Calculated properties

| Formula | Space group | Case | Method | Mean atomic volume [Å³ per atom] | experimental value |
|---|---|---|---|---|---|
| tetragonal CaNi₂Si₂ | I4/mmm, no. 139 | - | GGA-PBEsol | 14.9 | - |
| tetragonal Hf₂Pd | I4/mmm, no. 139 | -1% biaxial strain in the (001) plane | SevenNet-0 (machine-learned potential) | 19.5 | unstrained Hf2Pd (I4/mmm): volume 19.48 Å³/atom (diffraction) |
| wurtzite ZnS | P63mc | at 2.5 GPa | Stillinger-Weber (force field) | 19.2 | ZnS (P63mc) at ambient pressure: volume 19.81 Å³/atom (diffraction) |
| trigonal CaAlSiH | P3m1, no. 156 | - | PET-OMAD-S (machine-learned potential) | 16.7 | - |
| cubic GaAs | - | - | GGA-PBE | 23.7 | volume 22.59 Å³/atom (diffraction) |
| tetragonal TiMoC | I4₁md, no. 109 | - | GGA-PBEsol | 12.6 | - |
| tetragonal Ti₂ZrC₃ | I4/mmm, no. 139 | - | PET-MAD-S 1.6 (machine-learned potential) | 11.3 | - |
| rock salt CdS | Fm-3m, no. 225 | - | GGA-PBEsol | 19.6 | CdS (F-43m): volume 24.81 Å³/atom (diffraction) |
| body-centered cubic Na | - | at 4 GPa | GGA-PBEsol | 27.0 | Na (Im-3m) at ambient pressure: volume 37.71 Å³/atom (5 K, diffraction) |
| trigonal Sc₂C | P-3m1, no. 164 | - | PET-OMAD-S (machine-learned potential) | 17.6 | - |
| α-quartz SiO2 | P3121 | +3.6% uniaxial strain along [0001] | PBEsol+D3 | 11.8 | unstrained SiO2 (P3221): volume 12.56 Å³/atom (298 K, diffraction) |
| cubic Mg₂Sb | Fm-3m, no. 225 | - | LDA | 26.1 | - |
| cubic Au | Fm-3m, no. 225 | -1.5% biaxial strain in the (110) plane | GGA-PBEsol | 17.0 | unstrained Au (Fm-3m): volume 16.96 Å³/atom (diffraction) |
| trigonal Hf₂TiC₃ | P-3m1, no. 164 | - | vdW-DF2 | 12.5 | - |
| rhombohedral NaInO₂ | R-3m, no. 166 | -2.25% uniaxial strain along [0001] | GGA-PBEsol | 12.2 | - |
| Ti₂AlC MAX phase | - | -1.5% biaxial strain in the (0001) plane | CHGNet 0.3.0 (machine-learned potential) | 13.7 | - |
| tetragonal TiSi₂C₃ | I-4m2, no. 119 | +3% biaxial strain in the (001) plane | GGA-PBEsol | 11.5 | - |
| tetragonal LaNi₂Si₂ | I4/mmm, no. 139 | - | PW91 | 16.5 | - |
| CdO | Fm-3m | - | PBE+D3 | 13.6 | volume 12.95 Å³/atom (diffraction) |
| TaGa3 | I4/mmm | +1.2% biaxial strain in the (001) plane | r²SCAN | 15.8 | unstrained TaGa3 (I4/mmm): volume 16.05 Å³/atom (diffraction) |
| CuAu-ordered In₀.₅Ga₀.₅Sb | - | - | PET-OMAD-S (machine-learned potential) | 31.5 | - |
| rhombohedral WVN | R3m, no. 160 | - | GGA-PBEsol | 11.1 | - |
| tetragonal ordered BaMo₀.₅W₀.₅O₄ | I-4, no. 82 | - | LDA | 15.8 | - |
| rhombohedral TaMoN | R3m, no. 160 | - | GGA-PBEsol | 12.5 | TaMoN (P4/nmm): volume 12.34 Å³/atom (diffraction) |